First-principles data

Q: What does DFT (LDA) give for a neutral O interstitial in Cu6SnO8 (space group Fm-3m) (30-atom cell)?
A: The density of states within about 0.4 eV of the Fermi level is 0.532 states/eV per atom.

Task: estimate the DFT-HSE06 result for Mn incorporated on the Pd sublattice (10-fold site) in a sheet of Pd5SnSe2 (1-in-20 replacement) (remark: doubtful: the moment doesn't fit the electron count, so bands are partly filled on this k-mesh).
Answer: calculated gap between filled and empty levels 0.000 eV, net spin moment of the cell 2.5 μB and largest spin moment on one atom 4.252 μB

Q: What does r²SCAN+D3(BJ) give for a free-standing 2D crystal of SbSeCl (space group C2/m, no. 12) (layer count 2)?
A: The ionization energy is 6.14 eV.

Q: What does DFT-PBEsol give for MgZrPdZn (space group F-43m) (remark: without LO-TO splitting)?
A: The top optical phonon is 263 cm-1.

Task: estimate the r²SCAN+D3(BJ) result for Bi2Te3SeCl8 (space group P1, no. 1).
Answer: volume 31.7 Å³/atom

Q: What does DD-r²SCANH give for a neutral O-site vacancy in Ba2CdTeO6 (space group R-3, no. 148) (simulation box of 30 atoms)?
A: The calculated widest gap near the Fermi level is 2.528 eV and the calculated gap between filled and empty levels is 2.528 eV.
Measurements on undoped Ba2CdTeO6 (I4/m) find a band gap of 3.3 eV (powder, diffuse reflectance).

Task: estimate the HISS result for Ge substituting for Ti in C15 TiCo2 (space group Fd-3m) (25% Ge).
Answer: density of states within about 0.4 eV of the Fermi level 0.601 states/eV per atom

Q: What does rev-vdW-DF2 give for Nb4WC2N3 (space group P3m1, no. 156)?
A: The density of states within about 0.4 eV of the Fermi level is 0.335 states/eV per atom.

Q: What does DFT-r2SCAN give for In incorporated on the Ga sublattice (12-fold site) in IrGa2 (space group P-62m, no. 189) (1-in-18 replacement)?
A: The substitution energy is 0.90 eV.

Q: What does SevenNet-l3i5 (machine-learned potential) give for Ga incorporated on the Al sublattice (site 2 of 2) in TaCo4Al3 (space group I4/mmm, no. 139) (1-in-12 replacement)?
A: The substitution energy is 0.67 eV.

Task: estimate the r²SCAN+D3(BJ)-ATM result for a neutral native Ga interstitial in Ca2ZnGa4Al3 (space group P-4m2, no. 115) (simulation box of 30 atoms).
Answer: density of states within about 0.4 eV of the Fermi level 0.243 states/eV per atom

Task: estimate the DFT-r2SCAN result for a (100)-oriented film of BaAu3Ge (≈12-Å-thick layer with the outermost Au substituted by Cu, indices in the ordered crystal's lattice basis).
Answer: work function 3.19 eV